{"compound": "HfZrTa4Si2", "space_group": "I-4m2, no. 119", "method": "DFT-PBE", "net magnetic moment [μB/atom]": 0.0}
{"compound": "NiMn3Fe4O12", "space_group": "R32, no. 155", "method": "r²SCAN+U", "formation energy [eV/atom]": -1.7}
{"compound": "Mn4Rh3Au", "space_group": "I4/mmm", "method": "DFT-r2SCAN", "formation energy [eV/atom]": -0.4}
{"compound": "ZrTa6B4C5", "space_group": "R3m, no. 160", "method": "DFT-r2SCAN", "net magnetic moment [μB/atom]": 0.0}
{"compound": "NiCuAl3", "space_group": "P3m1, no. 156", "method": "DFT-PBEsol", "formation energy [eV/atom]": -0.4}
{"compound": "OsGa3", "space_group": "P42/mnm, no. 136", "method": "DFT-r2SCAN", "density [g/cm³]": 9.30, "cohesive energy [eV/atom]": 4.45}
{"compound": "KNaPtC2", "space_group": "P63mc, no. 186", "method": "DFT-r2SCAN", "volume [Å³/atom]": 21}
{"compound": "Cs2KMnF6", "space_group": "I4/mmm, no. 139", "method": "r²SCAN+rVV10", "splitting of the conduction edge between the spins [eV]": 1.52}
{"compound": "PTeO3F3", "space_group": "Cc, no. 9", "method": "DFT-r2SCAN", "electronic permittivity by r2SCAN": 2.28}
{"compound": "cerium scandium borate (CeSc3(BO3)4)", "space_group": "R32, no. 155", "method": "DFT-PBE", "net magnetic moment [μB/atom]": 0.1}
{"compound": "FeCl3", "space_group": "Pnnm", "method": "r²SCAN+rVV10", "net magnetic moment [μB/atom]": 0.0}
{"compound": "LaBS3", "space_group": "P21", "method": "r²SCANh", "formation energy [eV/atom]": -1.6}
{"compound": "Ti2AgN", "space_group": "P63/mmc, no. 194", "method": "DFT-r2SCAN", "formation energy [eV/atom]": -1.0}
{"compound": "KBiCdO4", "space_group": "P21/m", "method": "DFT-HSE06", "calculated least direct gap [eV]": 2.25}
{"compound": "PdCrF6", "space_group": "P-1", "method": "r²SCAN+U+rVV10", "density [g/cm³]": 4.86, "energy above competing phases [meV/atom]": 39}
{"compound": "Na2EuScO4", "space_group": "Cm, no. 8", "method": "the Hubbard-I limit (on PBEsol, with multiplets scaled to measurement)", "valence of the lanthanide in the Hubbard-I limit": 3, "charge-transfer energy from the filled bands to the 4f shell [eV]": 3.23}